cubic strontium difluoride was studied in LAK, where its longitudinal sound velocity equals 5.54 km/s, its shear sound velocity equals 3.02 km/s and its TD equals 395 K. In the lab, SrF2 (Fm-3m) shows a longitudinal speed of sound of 5.249 km/s (fluorite, 298 K, Hill average of single-crystal constants, ultrasonic pulse), a transverse speed of sound of 2.852 km/s (260 K, Hill average of single-crystal elastic constants) and a Debye temperature of 380 K (from elastic constants, ultrasonic elastic constants at low temperature).
tetraboron carbide (Cm, #8) was studied in PBE+D3, where its longitudinal sound velocity equals 14.1 km/s, its shear sound velocity equals 8.86 km/s and its TD equals 1502 K. In experiments on B4C (R-3m), the transverse speed of sound is 8540 m/s (300 K). In experiments on B4C (phase not stated), the longitudinal speed of sound is 14.04 km/s (ceramic, density 2.516 g/cm3). In experiments on B4C (rhombohedral, R-3m), the Debye temperature is 1300 K.
indium(III) antimonide-I was studied in revPBE, where its longitudinal sound velocity equals 3.35 km/s, its shear sound velocity equals 1.91 km/s and its TD equals 187 K. Measurements on it find a longitudinal speed of sound of 3.8 km/s, a transverse speed of sound of 1.91 km/s (293 K) and a Debye temperature of 202 K.
V2NaO4 (C2/c, #15) was studied in revTPSS, where its longitudinal sound velocity equals 5.94 km/s, its shear sound velocity equals 3.27 km/s and its TD equals 427 K.
rock-salt europium monosulfide (Fm-3m, #225) was studied in vdW-DF3-opt2, where its longitudinal sound velocity equals 4.29 km/s, its shear sound velocity equals 2.60 km/s and its TD equals 289 K. Measurements on it find a Debye temperature of 204 K (calorimetric, specific heat).
Within revTPSS, cubic cadmium(II) fluoride is found to have a longitudinal sound velocity of 4.81 km/s, a shear sound velocity of 2.26 km/s and a TD of 314 K. In the lab, CdF2 (Fm-3m) shows a longitudinal speed of sound of 4.829 km/s (fluorite, 295 K, Hill average of single-crystal constants, ultrasonic pulse), a transverse speed of sound of 2.274 km/s (fluorite, 295 K, Hill average of single-crystal constants, ultrasonic pulse) and a Debye temperature of 328.5 K (fluorite, calorimetric).
Within rVV10, In3Ru (P42/mnm, #136) is found to have a longitudinal sound velocity of 4.20 km/s, a shear sound velocity of 2.38 km/s and a TD of 273 K. When In3Ru (P42/mnm) is measured, the Debye temperature is 258 K (single crystal, calorimetric, specific heat).
Within vdW-DF2, layered perovskite SRO214 (I4/mmm, #139) is found to have a longitudinal sound velocity of 6.11 km/s, a shear sound velocity of 3.37 km/s and a TD of 456 K. Experimentally, it has a Debye temperature of 465 K (300 K, from elastic constants by resonant ultrasound spectroscopy).
α-thallium metal was studied in RPBE, where its longitudinal sound velocity equals 1.64 km/s, its shear sound velocity equals 0.709 km/s and its TD equals 72.4 K. Measurements on Tl (P63/mmc) find a longitudinal speed of sound of 1630 m/s (hcp), a transverse speed of sound of 480 m/s and a Debye temperature of 90 K (calorimetric, fit at T near theta/2).
Within optB86b-vdW, cubic indium(III) arsenide (F-43m, #216) is found to have a longitudinal sound velocity of 3.96 km/s, a shear sound velocity of 2.14 km/s and a TD of 230 K. In experiments on InAs (F-43m), the longitudinal speed of sound is 4.2 km/s, the transverse speed of sound is 2.35 km/s and the Debye temperature is 262 K (sphalerite, 0 K).
Ca2CuO3 (Immm) was studied in PBE+D3, where its longitudinal sound velocity equals 6.97 km/s, its shear sound velocity equals 3.95 km/s and its TD equals 554 K. Experimentally, it has a Debye temperature of 521 K (single crystal, calorimetric, heat capacity).
zinc-blende aluminium phosphide (F-43m, #216) was studied in r2SCAN+D3, where its longitudinal sound velocity equals 8.26 km/s, its shear sound velocity equals 4.67 km/s and its TD equals 562 K. When it is measured, the Debye temperature is 687 K (300 K).
Within r2SCAN+D4, zinc-blende indium(III) phosphide (F-43m, #216) is found to have a longitudinal sound velocity of 4.95 km/s, a shear sound velocity of 2.69 km/s and a TD of 301 K. As measured, it has a longitudinal speed of sound of 5.13 km/s (zincblende, 300 K), a transverse speed of sound of 3.1 km/s and a Debye temperature of 321 K.
orthorhombic I (Cmce) was studied in optB88-vdW, where its longitudinal sound velocity equals 2.29 km/s, its shear sound velocity equals 1.32 km/s and its TD equals 113 K. When it is measured, the Debye temperature is 105 K (calorimetric, at T about half the Debye temperature).
half-Heusler CoZrSb was studied in r2SCAN+D4, where its longitudinal sound velocity equals 5.71 km/s, its shear sound velocity equals 3.28 km/s and its TD equals 409 K. Measurements on it find a longitudinal speed of sound of 5.488 km/s (half-Heusler, ceramic), a transverse speed of sound of 3.12 km/s (give or take 0.22, at room temperature, by ultrasonic pulse-echo, on a polycrystal) and a Debye temperature of 392 K (polycrystal, from elastic constants, from speeds of sound).
Sn2Co3S2 (R-3m, #166) was studied in DFT-PBE, where its longitudinal sound velocity equals 4.97 km/s, its shear sound velocity equals 2.81 km/s and its TD equals 369 K.